DFT (PBE) run on TaNbNi6 [Pmm2, orthorhombic], (100) biaxial strain, ε = -1.5% finished: atomic volume = 12.1 Å3/atom
MACE-MPA-0 (machine-learned potential) run on Ag4CuNiSb2 [Pmm2, orthorhombic] finished: atomic volume = 18.0 Å3/atom
DFT-LDA run on GaAlSb2 [R3m], -2% biaxial strain in the (0001) plane finished: atomic volume = 27.2 Å3/atom
DFT (PBEsol) run on HfRu2NiSi4 [Pm, monoclinic] finished: atomic volume = 14.1 Å3/atom
DFT (PBE) run on Ni6AlGe [P4/mmm, tetragonal] finished: atomic volume = 11.4 Å3/atom
rev-vdW-DF2 run on FeBN2 [P-3m1, trigonal], under an applied pressure of 8 GPa finished: atomic volume = 8.6 Å3/atom
PET-MAD-S 1.6 (machine-learned potential) run on AgAl7 [C2/m, monoclinic], under an applied pressure of 3 GPa finished: atomic volume = 15.5 Å3/atom
EAM (force field) run on Ti2Ag [I4/mmm] finished: atomic volume = 17.9 Å3/atom
rigid-ion Morse (force field) run on Zn3SiO5 [P4/nmm], +0.5% biaxial strain in the (001) plane finished: atomic volume = 10.4 Å3/atom
DFT (PBEsol) run on KAg2BN2 [I4/mmm, tetragonal] finished: atomic volume = 14.6 Å3/atom
Stillinger-Weber (force field) run on hexagonal cadmium(II) telluride finished: atomic volume = 34.0 Å3/atom [expt.: CdTe (F-43m): volume = 34.01 Å³/atom (diffraction)]
DFT (PBE) run on YInSc2Al2N6 [C2, monoclinic], +0.8% [010] uniaxial strain finished: atomic volume = 11.4 Å3/atom
PET-OMAD-S (machine-learned potential) run on RuCo2PdSi8 [P4/mmm, tetragonal] finished: atomic volume = 13.8 Å3/atom
PET-OMat-S (machine-learned potential) run on YHg [Pm-3m, cubic], (001) biaxial strain, ε = +2% finished: atomic volume = 26.3 Å3/atom [expt.: unstrained YHg (Pm-3m): volume = 24.92 Å³/atom (diffraction)]
MACE-MPA-0 (machine-learned potential) run on NaLaHf2O6 [Amm2, orthorhombic] finished: atomic volume = 13.9 Å3/atom
DFT (PBE) run on HfTi3O8 [Cmmm], +1% uniaxial strain along [100] finished: atomic volume = 11.3 Å3/atom
DFT (PBEsol) run on Sc5Al2P7 [C2/m, monoclinic], (010) biaxial strain, ε = +2% finished: atomic volume = 18.2 Å3/atom
PET-OMat-S (machine-learned potential) run on ZrAl2Sn [Pmm2, orthorhombic], +1% [100] uniaxial strain finished: atomic volume = 20.5 Å3/atom
DFT (PBE) run on ScAl2BAs4 [P3m1, trigonal] finished: atomic volume = 22.3 Å3/atom
DFT (PBE) run on Nb3Mn8Al [P3m1, trigonal], (0001) biaxial strain, ε = -2% finished: atomic volume = 12.6 Å3/atom
PET-OMat-S (machine-learned potential) run on Ni5AuZn6 [Pmmm, orthorhombic], +0.5% [100] uniaxial strain finished: atomic volume = 12.7 Å3/atom
PET-MAD-S 1.6 (machine-learned potential) run on ReMoO6 [P6/mmm, hexagonal], (10-10) biaxial strain, ε = +3% finished: atomic volume = 15.4 Å3/atom
PBE+D3(BJ) run on InGa3Se4 [P3m1] finished: atomic volume = 25.7 Å3/atom
DFT (PBE) run on In4N3As [Amm2, orthorhombic] finished: atomic volume = 19.1 Å3/atom